formula & symmetry & theory & volume [Å³ per atom] & experiment \\
\hline
ottemannite Sn2S3 & Pnma & HSE06+D3 & 22.3 & volume 23.34 Å³/atom (diffraction) \\